| Compound | Space group | Method | Volume [Å³ per atom] | measured |
|---|---|---|---|---|
| AlB2-type yttrium diboride | P6/mmm, No. 191 | DFT-PBEsol | 11.8 | volume = 11.98 Å³/atom (diffraction) |
| cubic TiV₃Co₈Sn₄ | Pm3̄m, No. 221 | DFT-PBEsol | 13.2 | - |
| tetragonal SrBiS₂F | P4/nmm, No. 129 | optB88-vdW | 23.4 | volume = 22.98 Å³/atom (300 K, diffraction) |
| hexagonal Na₆ZnSe₃S | P6₃mc, No. 186 | PET-OMat-S (machine-learned potential) | 24.4 | - |